{"formula": "zirconium tin oxide ZrSnO4", "sg": "P-4m2", "case": "1/1 SL", "xc": "GW (G₀W₀@r2SCAN)", "calculated energy gap [eV]": 3.51}
{"formula": "delafossite CuAlO2", "sg": "R-3m", "xc": "DSH", "calculated energy gap [eV]": 4.08}
{"formula": "tetragonal GeP", "xc": "HSE06", "calculated energy gap [eV]": 0.00, "experiment": "GeP (C2/m): band gap = 0.9 eV"}
{"formula": "RhCo4 intermetallic", "sg": "C2/m", "xc": "r²SCAN", "calculated energy gap [eV]": 0.00}
{"formula": "PdCu3", "sg": "I4/mmm", "xc": "r2SCAN+SOC", "calculated energy gap [eV]": 0.00, "experiment": "PdCu3 (Fm-3m): band gap = 0 eV (a metal, no gap)"}
{"formula": "scandium indium aluminum antimonide ScInAl2Sb4", "sg": "P3m1", "case": "1/1 SL", "xc": "HSE06", "calculated energy gap [eV]": 0.00}
{"formula": "PtGeO", "sg": "Pca21", "xc": "r²SCAN", "calculated energy gap [eV]": 1.29}
{"formula": "Ni3GeTe2", "case": "nanosheet", "xc": "r2SCAN+D3(BJ)", "calculated energy gap [eV]": 0.00}
{"formula": "silver boride Ag2B", "sg": "P6_3/mmc", "xc": "HSE06", "calculated energy gap [eV]": 0.00}
{"formula": "Mg2Si", "sg": "Fm-3m", "xc": "r²SCAN", "calculated energy gap [eV]": 0.45, "experiment": "band gap = 0.77 eV (antifluorite, 0 K, indirect)"}
{"formula": "molybdenum aluminum ruthenium nitride Mo4AlRuN2", "sg": "P-6m2", "case": "2/2 SL", "xc": "AM05", "calculated energy gap [eV]": 0.00}
{"formula": "SnSiO4", "sg": "Cmmm", "xc": "WC", "calculated energy gap [eV]": 2.18}
{"formula": "V2CrAl", "sg": "P42/mmc", "xc": "LDA", "calculated energy gap [eV]": 0.00}
{"formula": "Ga4Se4TeS", "sg": "Imm2", "case": "1/1 SL", "xc": "HSE06", "calculated energy gap [eV]": 2.64}
{"formula": "K6OSe2", "sg": "P-3m1", "xc": "AM05", "calculated energy gap [eV]": 1.71}
{"formula": "ZrTiO4", "sg": "Pmn21", "case": "2 + 2 superlattice", "xc": "DD-r2SCANH", "calculated energy gap [eV]": 4.76, "experiment": "ZrTiO4 (alloy, Pbcn): band gap = 3.65 eV (diffuse reflectance at room temperature)"}